At the BEEF-vdW level, copper substituting for platinum (CuPt) (next to 1 Ge, 6 Pt and 3 Si) in Pt₁₀GeSi₄ [C2/m] (doped with 10% copper) shows a N(E) within ~0.4 eV of E_F of 0.331 states/eV per atom.
According to HSE, the (100) surface of Ag₂Se (silver selenide) [Pnma] (10.5 Å thick layer) (remark: doubtful: the cells may differ in a second way, such as a distortion that only some of them made, so their differences needn't come from the stated change) has an E_vac − E_CBM of 4.64 eV.
At the r²SCAN level, ScPb [Pnma] shows a calculated band gap E_g of 0.00 eV.
According to PET-MAD-S 1.6 (machine-learned potential), Sb substituting for Ta (next to 13 Ta and 1 Te) in a sheet of Ta5Te2 (1 in 20) has a ΔE_sub of 0.41 eV.
According to MACE-MPA-0 (machine-learned potential), Hf₂CoGe₂ (hafnium cobalt germanide) [P4/mbm] has a cell volume per atom of 16.6 A^3/atom.
According to GGA-PBEsol, CuRe₂Co₃Si₃ (copper rhenium cobalt silicide) [Amm2] has a N(E) within ~0.4 eV of E_F of 0.923 states/eV per atom.
At the HSE level, neutral palladium on the silver site (PdAg) in La₂Pd₃AgP₄ (lanthanum palladium silver phosphide) [P-4m2] (40-atom simulation cell, with respect to the elemental phases) (remark: doubtful: it includes the strain energy of another functional's geometry) shows an E_form of -1.22 eV.
According to GGA-PBEsol, a neutral palladium monovacancy (VPd) in Ni₂PdGe₂Si [P4mm] (24-atom simulation cell, with respect to the elemental phases) has an E_form of 1.40 eV.
According to GGA-PBEsol, the (11-20) surface of Cd₅STe₄ [R3m] (4.5 Å thick layer) has an E_vac − E_CBM of 3.48 eV.
At the r²SCAN level, the (010) surface of NaNiO₂ (sodium nickel oxide) [Pmmn] (9.0 Å thick layer) shows an E_vac − E_CBM of 3.92 eV.
At the HSE level, gallium substituting for copper (GaCu) in tetragonal CdCu₂GeSe₄ (sublattice concentration 1/8) shows a calculated largest E_g near the Fermi energy of 0.428 eV and a calculated electronic gap between occupied and empty levels of 0.000 eV. Measurements on undoped CdCu2GeSe4 (I-42m) find a band gap of 1.14 eV (powder, external quantum efficiency edge).
At the GGA-PBEsol level, chlorine substituting for oxygen (ClO) in pyrite IrO₂ (sublattice concentration 1/16) shows a N(E) within ~0.4 eV of E_F of 0.613 states/eV per atom.